orthorhombic Pd4GeSb (011) [Pnma]
functional: r2SCAN
work function φ: 4.55 eV

α-lithium boron nitride
functional: r²SCAN+rVV10, without spin-orbit coupling, at 300 K
electron density-of-states effective mass: 1.74 mₑ
hole density-of-states effective mass: 5.33 mₑ

hexagonal Na6ZnS4 [P63mc]
functional: a fit to the RPA's screening (on r²SCAN's bands)
inverse range of the dielectric screening: 1.15 Å⁻¹

tetragonal Cu4Au5 [I4/mmm]
functional: r2SCAN
bulk modulus K: 156 GPa

auricupride (Cu3Au)
functional: r2SCAN
volume per atom: 13.0 Å3/atom
expt.: volume 13.08 Å³/atom (diffraction)

orthorhombic Zn5Te4S [Imm2]
functional: r²SCAN+rVV10
volume per atom: 26.3 Å3/atom

BeAlH5 [P21]
functional: r2SCAN
D_calc: 1.10 g/cm3
formation energy ΔE_cp relative to the most competing phases: 13 meV/atom
cohesive energy per atom: 2.79 eV atom⁻¹

orthorhombic Mg2Ga2O5 [Ima2]
functional: r²SCAN+rVV10
ΔH_f: -2.43 eV atom⁻¹